Simulation summary

| compound | space group | system | theory | calculated E<sub>gap</sub> [eV] | experiment |
|---|---|---|---|---|---|
| BiSb<sub>3</sub>Se<sub>3</sub>Te<sub>3</sub> | Cm, #8 | sheet, 2 layers | HSE06@PBE | 0.62 | - |
| β-I<sub>2</sub>Zr | - | - | HSE06@PBE | 0.65 | band gap 0.1 eV (β (WTe2 type), approximate, electrical) |
| HfO<sub>4</sub>Si | Ima2, #46 | - | PBE0@PBE | 6.88 | HfO4Si (amorphous): band gap 6.0 eV |
| zinc-blende CSi | - | - | PBE0 | 3.07 | band gap 2.2 eV (β (cubic, diamond-type)) |
| rutile SnO2 | P42/mnm | - | PBE0@PBE | 3.50 | band gap 3.6 eV (300 K, optical) |
| Ga<sub>2</sub>SSe(100) surface | Pmn2<sub>1</sub>, #31 | 3.7 Å film | HSE06@PBE | 1.81 | - |
| Al<sub>5</sub>AsP<sub>4</sub> | I-4, #82 | - | PBE+D3(BJ) | 1.54 | - |
| NbNi3 | Pmmn | - | DFT (LDA) | 0.00 | - |
| R-Nb2O5 | C2/m | - | DFT-r2SCAN | 2.69 | Nb2O5 (phase not stated): band gap 3.48 eV |
| SiGe | Pmma | (001) surface, 11.1 Å film, hydrogen-capped | HSEsol | 1.77 | Si0.5Ge0.5 (alloy, amorphous): optical gap 1.45 eV (film, hydrogenated a-Si,Ge:H, about 50 at.% Ge, glow discharge, Tauc plot) |
| AsGaInSb(11-20) surface | P3m1, #156 | 6.6 Å film | DFT-PBE | 0.75 | - |
| monoclinic ClKO<sub>3</sub>(010) surface | - | 5.6 Å film | DFT (LDA) | 5.32 | bulk ClKO3 (P21/m): band gap 8.0 eV (reflection and photoemission yield spectra) |